First-principles data

When Na2Ca3PuO6 (C2/m) is calculated with r2SCAN, the effective mass of electrons is 22.00 mₑ.
We ran r2SCAN on MnNiIrGa (No. 119) and found that its reflectivity for light of wavelength 450 nm is 58 %, its reflectivity for light of wavelength 550 nm is 61 %, its reflectivity for light of wavelength 633 nm is 62 % and its reflectivity for light of wavelength 650 nm is 61 %.
We ran r2SCAN+rVV10 on β-mercuric peroxide and found that its effective electron mass in the a direction is 0.25 mₑ, its electron effective mass along c is 0.92 mₑ and its electron effective mass m_e* along the b direction is 1.1 mₑ.
We ran r2SCAN+rVV10 on C18H14Cl2N2Pt (No. 15) and found that its formation enthalpy is -0.08 eV atom⁻¹.
When antimony(III) oxide fluoride (No. 14) is calculated with r2SCAN+rVV10, the closest Sb–O contact distance is 2.01 angstrom and the closest Sb–F contact distance is 2.14 angstrom.
When K2WBr2Cl4 (I4/m) is calculated with r2SCAN+U+rVV10, the Cl quadrupolar coupling constant C_Q (absolute value) is 22.3 MHz and the highest NQR transition frequency for Cl is 11.4 MHz.
We ran HSE06 on Sr3WN4 (No. 15) and found that its calculated VBM–CBM gap is 3.05 eV.
When hafnium(IV) chloride (No. 13) is calculated with r2SCAN+rVV10, the bulk modulus K is 14 GPa.
When NiTiAsO6 (No. 163) is calculated with r2SCAN+U shifted to the HSE06 gap, the direct absorption edge (α = 10 μm⁻¹) is 0.81 eV and the limiting efficiency of a 0.5-micrometre-thick solar cell based on the direct absorption spectrum is 23.3 %.
When Ni2Pt3Ag (P-3m1) is calculated with r2SCAN, the DOS at E_F is 0.62 per eV per atom.
We ran r2SCAN on holmium lithium fluoride (No. 88) and found that its formation enthalpy is -4.10 eV atom⁻¹.
When RbMoO2F3 (No. 74) is calculated with r2SCAN, the conduction-band density-of-states effective mass is 6.4 mₑ, the conduction band effective density of states N_c at 300 K is 4.1e+20 cm^-3, the ΔE to next CB is 0.05 eV, the effective hole mass is 4.9 mₑ, the m*_DOS,h is 10 mₑ and the effective DOS N_v (T = 300 K) is 8e+20 cm^-3.
When Tl2PuSnS4 (No. 10) is calculated with r2SCAN+rVV10, the Fermi-level density of states g(E_F) in the presence of SOC is 0.28 per eV per atom.
We ran r2SCAN on Ti3Pt2In3 (No. 189) and found that its average Bader charge of Ti is 1.37 e, its average Bader charge of Pt is -1.69 e and its average Bader charge of In is -0.24 e.
We ran r2SCAN on Ba2Ag6ZnSn (No. 166) and found that its average Bader charge of Ba is 1.32 e, its average Bader charge of Ag is -0.41 e, its average Bader charge of Zn is 0.14 e and its average Bader charge of Sn is -0.29 e.
We ran r2SCAN on NiCuZnGa (No. 99) and found that its Cu quadrupolar coupling constant C_Q (absolute value) is 5.89 MHz, its highest NQR transition frequency for Cu is 2.95 MHz, its principal EFG component V_zz at the Zn site is 0.81 ×10²¹ V/m², its quadrupole asymmetry parameter for zinc is 0.00, its Zn quadrupolar coupling constant C_Q (absolute value) is 2.40 MHz and its highest NQR transition frequency for Zn is 0.721 MHz.
When Na3U2PuN6 (No. 12) is calculated with r2SCAN shifted to the HSE06 gap, the long-wavelength limit of the optical refractive index n_∞ is 2.60, the ε_∞ is 6.75, the refractive index at a wavelength of 589 nm is 3.14, the long-wavelength birefringence is 0.667, the birefringence at a wavelength of 589 nm is 1.330 and the direct absorption edge (α = 1 μm⁻¹) is 2.04 eV.
We ran r2SCAN on Ag14ZnGe (No. 38) and found that its plasma energy ħω_p is 6.15 eV, its rms Fermi velocity ⟨v_F²⟩^(1/2) is 9.21 ×10⁵ m/s, its product of electrical resistivity ρ and carrier mean free path λ is 13.1 ×10⁻¹⁶ Ω m², its lowest Drude plasma frequency is 5.76 eV, its max. plasma freq. is 6.47 eV and its ρ_0λ along the best axis is 11.6 ×10⁻¹⁶ Ω m².
When MgNi6Si6 (No. 191) is calculated with r2SCAN, the principal EFG component V_zz at the Mg site is -0.34 ×10²¹ V/m², the quadrupole asymmetry parameter for magnesium is 0.00, the Mg quadrupolar coupling constant C_Q (absolute value) is 1.62 MHz, the highest NQR transition frequency for Mg is 0.486 MHz, the principal EFG component V_zz at the Ni site is -4.51 ×10²¹ V/m² and the quadrupole asymmetry parameter for nickel is 0.21.
We ran r2SCAN on LaZn3As3 (No. 40) and found that its atomic volume is 22.4 Å³/atom. In the lab, LaZn3As3 (Pnma) shows a volume of 21.41 Å³/atom (296 K, diffraction).
When SrMgCu2Ga2 (No. 164) is calculated with r2SCAN, the real part of the dielectric constant at a wavelength of 633 nm is -2.0 and the absorptive part ε_2 of the complex permittivity for 633 nm light is 20.
We ran r2SCAN on Cs2CaZn3F12 (No. 166) and found that its average Bader charge of Cs is 0.95 e, its average Bader charge of Ca is 1.69 e, its average Bader charge of Zn is 1.69 e and its average Bader charge of F is -0.72 e.
When Hf3CuZn12 (No. 123) is calculated with r2SCAN, the abs. cross section per particle volume (small sphere in water, 400–700 nm) is 17 μm²/μm³ and the abs. cross section per particle volume (small sphere in water, 700–1350 nm) is 4.7 μm²/μm³.
We ran r2SCAN+rVV10 on Na2Cr2TiTe6 (No. 12) and found that its DOS at E_F is 0.11 per eV per atom.